Simulation summary

Formula	Symmetry	Functional	Remark	Average volume per atom [Å³/atom]	experimental value
Cs2TlCl5	I4mm	HSE06	-	39	Cs2TlCl5 (Pnma): volume = 32.49 Å³/atom (diffraction)
monoclinic Cd2Ag3Au4	C2/m	HSE06	-	18	-
CdZn2STe2	Cm	Stillinger-Weber (force field)	-	27	-
orthorhombic InCu2Sb	Pmc2_1	HSE06	-	19	-
ZnIn2Se3S	Cm	PET-OMat-S (machine-learned potential)	-	27	-
cubic IrNbMg2	F-43m	PBEsol	-	16	-
monoclinic Al8Pt4WRu	C2/m	OFR2	-	15	-
Pb2Sn4ZnHgSe8	C2/m	PBEsol	-	25	-
orthorhombic Co4Ir2V3Ta	Amm2	PET-OMat-S (machine-learned potential)	-	13	-
orthorhombic Al6Rh2NiCo2Ru	Pmm2	r2SCAN	-	12	-
In5Se	Cm	PBEsol	-	26	-
SrRu2GeAs	I4mm	PET-OMAD-S (machine-learned potential)	-	19	-
SrTaNO2	Ima2	PBEsol	-	13	-
tetragonal ordered Cd0.5Zn0.5GeAs2	I-4	LDA+U	-	23	-
YbNi2Ge2	I4/mmm	PBEsol	-	16	-
orthorhombic W2Cr3VMn2O16	Imm2	SevenNet-l3i5 (machine-learned potential)	not the ground state	11	-
tetragonal Zn4InMgCa	I-4m2	PET-MAD-S 1.6 (machine-learned potential)	-	19	-
triclinic ordered Al0.5Ga1.5Ge2O7	P1	r2SCAN	-	12	-
tetragonal Mo3Ta5	P4/mmm	PBEsol	-	17	-
Na2CdBr3Cl	Amm2	PET-OMAD-S (machine-learned potential)	-	28	-
tetragonal RhRuHf2	P4/mmm	r2SCAN	-	17	-
orthorhombic InAgNb	Cmcm	HSE06	-	19	-
monoclinic Ga2AlWHf2	C2/m	MACE-MPA-0 (machine-learned potential)	-	17	-
Ti3Sn	I4/mmm	r2SCAN+D3(BJ)	-	18	-